First-principles data

r²SCAN+rVV10 run on Pd2SeS3 (space group P21), As substituting for Se, 1 in 4 finished: density of electronic states g(E) within roughly 0.4 eV on either side of the Fermi level = 0.220 states/eV per atom
vdW-DF3-opt1 run on Mo₄W₂TaTi (space group R3̄m), Nb_Ti defect, 25% Nb doping finished: density of electronic states g(E) within roughly 0.4 eV on either side of the Fermi level = 0.602 states/eV per atom
r2SCAN run on Al7GeC4O4 (space group Cm), close pair finished: shortest Ge–Ge distance = 2.741 angstrom
r2SCAN run on HgAg₂Yb₃Ge₃ (space group Amm2) finished: B_0 = 73 GPa
HISS run on VWTa₂S₈ (space group P6̄m2), Nb_Ta defect, substituted fraction x = 1/6 finished: largest single-site spin moment (m_max) = 1.210 μB
HSE06 run on PbSrNa₂Cl₆ (space group R3), neutral Hᵢ defect, 40-atom supercell, referenced to the pure elements (remark: doubtful: it includes the strain energy of another functional's geometry) finished: formation energy = 2.82 eV
HSEsol run on SrPO3F (space group P21/c), (001) surface, 6.9 Å film finished: electron affinity = 1.42 eV
HISS+SOC run on IrPtSi (space group F-43m), (110) surface, 8.0 Å film (remark: doubtful: it includes the strain energy of another functional's geometry) finished: surface energy σ = 2.40 J/m2
PBEsol run on MoCrY₂CSi₂ (space group Cm), (010) slab, 5.6 Å slab finished: workfunction = 3.83 eV
vdW-DF-cx run on GaIn₄AsSb₄ (space group I4̄m2) (remark: doubtful: it includes the strain energy of another functional's geometry) finished: formation energy per atom = -0.09 eV per atom
HSE06+D3(BJ) run on laitakarite (Bi₄Se₃) (space group R3̄m), Na_Bi defect (6-fold site), substituted fraction x = 1/16 (remark: doubtful: it includes the strain energy of another functional's geometry) finished: ΔE_sub = -1.40 eV
r2SCAN run on InScLa (space group P4/nmm), Sn_In defect, substituted fraction x = 1/8 finished: density of electronic states g(E) within roughly 0.4 eV on either side of the Fermi level = 1.272 states/eV per atom
r2SCAN run on AlNi₂Ti₂ (space group P4/mbm), (101) slab, 9.6 Å slab finished: surface energy σ = 2.27 J/m2
r2SCAN run on W₃B (space group Cmcm), neutral V_W defect (11-fold site), 24-atom supercell finished: density of electronic states g(E) within roughly 0.4 eV on either side of the Fermi level = 0.498 states/eV per atom
GAM run on chalcopyrite AlAgSe₂ (space group I4̄2d) finished: volume = 26.7 Å3/atom; vs measured: volume = 23.83 Å³/atom (diffraction)
PBEsol run on NbInO₄ (space group C2/m), (001) slab, 13.3 Å slab finished: surface energy σ = 0.92 J/m2
optB88-vdW run on Sc3IrGa5 (space group P-62m), (10-10) surface, 22.8 Å film finished: workfunction = 3.75 eV
r2SCAN run on GaMn₂Ge (space group I4mm), (110) slab, 7.7 Å slab finished: workfunction = 4.44 eV
r2SCAN run on Sn₂Ba₂Sb₃ (space group P1̄), neutral V_Sb defect (site 2 of 3), 28-atom supercell (remark: doubtful: it relaxed to a cell whose proportions differ from the given one's by over 8%) finished: density of electronic states g(E) within roughly 0.4 eV on either side of the Fermi level = 0.320 states/eV per atom
PBEsol run on Sn₄AuPd₁₅ (space group P4/mmm) finished: density of electronic states g(E) within roughly 0.4 eV on either side of the Fermi level = 0.661 states/eV per atom
PBEsol run on Ga₂PtMgSr (space group Imm2), (100) slab, 4.4 Å slab finished: surface energy σ = 0.90 J/m2
BLYP run on MnTiSb (space group Pnma), (001) slab, 11.7 Å slab (remark: doubtful) finished: magnetic moment per atom = 0.85 Bohr magnetons per atom
r²SCAN+D4 run on AgAlS2 (space group Pna21), (100) surface, 16.4 Å film finished: electron affinity = 3.94 eV
PBEsol run on Bi₂Mg₂KRb (space group P4mm), neutral V_Rb defect, 24-atom supercell, referenced to the pure elements finished: formation energy = 1.72 eV